PW91 run on HfWN in Cmmm finished: DOS near EF (about ±0.2 eV) = 0.656 states/eV per atom
PBE run on ZrS in P4/nmm, #129, biaxially strained by +1% in the (100) plane finished: average volume per atom = 18.2 Å3/atom; vs lab value: unstrained ZrS (P4/nmm): volume 19.88 Å³/atom (diffraction)
SevenNet-0 (machine-learned potential) run on ScBSb2 in Amm2, #38 (remark: without LO-TO splitting) finished: top zone-centre optical mode = 592 1/cm
PBE run on CuIn4 in I4/mmm, +3% uniaxial strain along [100], other dimensions held finished: DOS near EF (about ±0.2 eV) = 0.413 states/eV per atom, E_strain = 3.901 meV per atom, applied uniaxial stress (σ > 0 for tension) = 1.690 GPa